Compound  Space group  Case  Functional  Remark  Result  experiment
trigonal AlGaSi2O6  P31m  -  DFT-PBEsol  doubtful  effective mass of electrons 0.41 m₀  -
Ga2SeTe2  Imm2  +3% biaxial strain in the (001) plane  DFT-PBEsol  -  theoretical smallest valence-to-conduction band gap at the same k-point 0.845 eV  unstrained Ga2SeTe2 (defect zincblende with ordered vacancy planes, F-43m): band gap = 1.22 eV (optical transmission and reflectance)